HfTiN (space group No. 65) was studied in optB88-vdW, where its volume per atom equals 14.0 Å3/atom.
In the lab, unstrained Te (trigonal, P3121) shows a highest zone-centre phonon of 140 cm⁻¹ (300 K, Raman scattering). Within PBE+D3(BJ), t-tellurium (+3.6% uniaxial strain along [0001], other dimensions held) (remark: without LO-TO splitting) is found to have a maximum zone-center phonon frequency (no LO-TO splitting) of 122 cm-1.